DFT results

At the r2SCAN meta-GGA level, InBr3 [C2/m] shows a volume of 33.1 Å³/atom. In experiments on it, the volume is 30.33 Å³/atom (diffraction). According to r2SCAN0, FeLa₄Sb₂S₁₀ [Pbcm] has a volume of 22.8 Å³/atom. In the lab, FeLa4Sb2S10 (Pbcm) shows a volume of 22.43 Å³/atom (293 K, diffraction). According to optB88-vdW, c-ZrO₂ has a volume of 11.1 Å³/atom. In experiments on ZrO2 (Fm-3m), the volume is 11.34 Å³/atom (diffraction). According to revPBE, lacunar spinel Nb₄GaS₈ has a volume of 20.1 Å³/atom. In the lab, it shows a volume of 19.15 Å³/atom (50 K, diffraction). At the r2SCAN0 level, chalcopyrite FeCuS₂ shows a volume of 18.6 Å³/atom. Experimentally, it has a volume of 18.22 Å³/atom (diffraction). At the DFT (PBEsol) level, olivine-type Mg₂GeSe₄ shows a volume of 23.6 Å³/atom. At the DFT (PBEsol) level, tetragonal AuCsI₃ perovskite [I4/mmm] shows a volume of 39.6 Å³/atom. Measurements on AuCsI3 (I4/mmm) find a volume of 41.49 Å³/atom (297 K, diffraction). At the DFT (PBEsol) level, BaCuTeF [P4/nmm] shows a volume of 22.0 Å³/atom. According to PBE0, Bi₂O₂Se [I4/mmm] has a volume of 18.4 Å³/atom. In the lab, Bi2O2Se (I4/mmm) shows a volume of 18.49 Å³/atom (diffraction). At the r2SCAN+D3 level, covellite CuS [P63/mmc] shows a volume of 16.4 Å³/atom. When it is measured, the volume is 17.01 Å³/atom (diffraction). At the DFT (PBEsol) level, Ni₂YB₂C [I4/mmm] shows a volume of 10.6 Å³/atom. According to BEEF-vdW, Cr₂Ca₃Si₃O₁₂ [Ia3̄d] has a volume of 11.2 Å³/atom. In experiments on it, the volume is 10.79 Å³/atom (diffraction). According to vdW-DF-cx, Hg2SO4 [P2/c] has a volume of 16.9 Å³/atom. Experiment gives it a volume of 16.59 Å³/atom (295 K, diffraction). According to PBE+D3, Rb2AgVS4 [Fddd] has a volume of 27.3 Å³/atom. In the lab, it shows a volume of 28.16 Å³/atom (diffraction). According to optB88-vdW, orthopyroxene-type MnGeO₃ has a volume of 12.4 Å³/atom. Experimentally, MnGeO3 (Pbca) has a volume of 12.20 Å³/atom (diffraction). According to vdW-DF-cx, CsCl-type TlBr [Pm3̄m] has a volume of 30.4 Å³/atom. Measurements on TlBr (Pm-3m) find a volume of 31.52 Å³/atom (diffraction).